Calculated properties

Within PET-OMat-S (machine-learned potential), IrIn (Pm3̄m) is found to have a volume of 17.2 Å^3/atom.
Within DFT (PBEsol), Pt2Si (I4/mmm) (+3.6% biaxial strain in the (110) plane) is found to have a volume of 16.1 Å^3/atom. When unstrained Pt2Si (I4/mmm) is measured, the volume is 15.49 Å³/atom (diffraction).
cubic strontium titanium trioxide was studied in revTPSS, where its volume equals 12.1 Å^3/atom. When it is measured, the volume is 11.85 Å³/atom (diffraction).
CsKH6PbO6 (R3) was studied in DFT (r2SCAN), where its volume equals 12.0 Å^3/atom.
Within DFT (PBEsol), NbTaC₂ (R3̄m) is found to have a volume of 11.0 Å^3/atom.
Au₃Cu₄ (Imm2) was studied in PET-OMAD-S (machine-learned potential), where its volume equals 13.9 Å^3/atom.
Within DFT (PBE), CuPt-ordered GaAlAs₂ (R3m) is found to have a volume of 23.6 Å^3/atom.
Within SevenNet-l3i5 (machine-learned potential), In₄Ga₄P₅As₃ (Cm) (+0.8% axial strain in the [010] direction) is found to have a volume of 24.7 Å^3/atom.